With PET-OMat-S (machine-learned potential), we obtain for LiCa2RuO6 (I4/m) (+0.8% uniaxial strain along [110]) a volume per atom of 11.4 A^3/atom.

With WC, we obtain for RbMnSb (P4/nmm) (remark: not the ground state) a density of states within about 0.2 eV of the Fermi energy of 0.700 states/eV per atom, an electron spin polarization in an energy window around EF of -15.90 %, a max. atomic spin moment ms of 3.639 μ_B, a MCA energy (positive for easy-axis anisotropy) of 0.114 meV atom⁻¹, a K_MCA (> 0 for an easy axis) of 0.601 MJ/m³ and an orbital contribution to the magnetic moment of the most magnetic element of 0.056 μ_B. Measurements on RbMnSb (P4/nmm) find an ordered moment of 4.22 μB (for Mn, at 9.9 K, by neutron diffraction).

With PET-MAD-S 1.6 (machine-learned potential), we obtain for HfTiPd2Ni2Al2 (Pmn21) (-2% biaxial strain in the (001) plane) a volume per atom of 14.5 A^3/atom.

With vdW-DF2, we obtain for Ga2SnTe (I-42d) (+1.5% uniaxial strain along [100]) a volume per atom of 35.1 A^3/atom.